DFT results

Compound  Symmetry  System  measured  Functional  Remark  Result
YLiOS  P3m1  -  -  DFT-LDA  -  m_h* (harmonic average over directions) 0.812 mₑ
B20 AuBe  -  -  -  GGA-PBE  -  mean density of states in a window of roughly ±0.2 eV centred on E_F 0.233 states/eV per atom
Ba2ScTaO6  Pmm2  -  Ba2ScTaO6 (Fm-3m): band gap 4.66 eV (powder, diffuse reflectance)  GGA-PBEsol  doubtful  calculated bandgap 1.15 eV
Zr2N2ClBr  -  sheet  -  DFT-LDA  doubtful  electron affinity χ 4.58 eV